Simulation summary

Within r2SCAN+rVV10, Na$_2$CdS$_2$ (sodium cadmium sulfide) (Pbcn) is found to have a net spin moment of 0.0 μB per atom.

Within r2SCAN meta-GGA, the Li-Ir-Pt compound Li$_6$IrPt$_2$ (R-3m) is found to have a crystallographic density D$_x$ of 8.62 g/cc, a cohesive energy per atom of 3.50 eV/atom and a density of states at the Fermi level of 0.43 per eV per atom.

Within r2SCAN meta-GGA, HMgO$_2$V (P4/mmm) is found to have a crystallographic density D$_x$ of 3.70 g/cc, an energy above the convex hull of competing phases of 435 meV per atom and a cohesive energy per atom of 4.58 eV/atom.

Within AFQMC on cohesion (with the RPA's size correction), KCuF4 (C2/m) is found to have an atomisation energy per atom calculated with AFQMC of 3.26 eV/atom and a ratio of the correlation contribution to the total cohesive energy of 36 %.

the Rh-Pd-Be compound RhPd$_2$Be$_2$ (I4/mmm) was studied in r2SCAN meta-GGA, where its net spin moment equals 0.0 μB per atom.

Within r2SCAN meta-GGA, ordered TiNiGe$_{0.5}$Si$_{0.5}$ (Pmc2$_1$) is found to have a calculated E$_{gap}$ of 0.0 eV.

In experiments on NaBF4 (Cmcm), the volume is 12.11 Å³/atom (diffraction). NaBF4 (C2221) was studied in DFT (PBE), where its V/N equals 22 Å³/atom.

FePdCl$_6$ (iron palladium chloride) (C2) was studied in r2SCAN+U+rVV10, where its net spin moment equals 0.0 μB per atom.

Within DFT (PBE), TiNbCSe (P-3m1) is found to have a crystallographic density D$_x$ of 6.79 g/cc, an energy above the convex hull of competing phases of 45 meV per atom, a cohesive energy per atom of 6.56 eV/atom and a density of states at the Fermi level of 0.50 per eV per atom.

Within r2SCAN meta-GGA, LaRu$_2$Ge$_2$ (lanthanum ruthenium germanide) (I4/mmm) is found to have a V/N of 19 Å³/atom.

Experimentally, BiClO2Pb (Cmcm) has an optical gap of 2.45 eV (at an unstated temperature, by diffuse reflectance, on a powder) and a density of 8.24 g/cm³ (perite, X-ray cell). Within HSE06 hybrid DFT, BiClO$_2$Pb (Cmcm) is found to have a calculated smallest valence-to-conduction band separation at the same k-point of 3.17 eV, a crystallographic density D$_x$ of 8.08 g/cc and an energy above the convex hull of competing phases of -51 meV per atom.

Experiment gives KCo2In9 (P6/mmm) a volume of 23.63 Å³/atom (293 K, diffraction). the K-Co-In compound KCo$_2$In$_9$ (P6/mmm) was studied in r2SCAN meta-GGA, where its V/N equals 23 Å³/atom.

In the lab, CO3Sr (Pnma) shows a volume of 12.76 Å³/atom (diffraction). calcite-type CO$_3$Sr (R-3c) was studied in HSE06 hybrid DFT, where its V/N equals 14 Å³/atom.

Within DFT (PBE), AsCoS (Pca2$_1$) is found to have an E$_{form}$ of -0.5 eV/atom.

When I2MnO6 (hexagonal) is measured, the density is 4.9 g/cm³ (298 K). I$_2$MnO$_6$ (P2$_1$) was studied in r2SCAN meta-GGA, where its crystallographic density D$_x$ equals 4.84 g/cc, its energy above the convex hull of competing phases equals 75 meV per atom and its cohesive energy per atom equals 3.26 eV/atom.

Within RPBE against the same mixture, PaNi2B2C (I4/mmm) (compare: mixture) is found to have an energy above the competing-phase mixture (RPBE) of -7 meV per atom.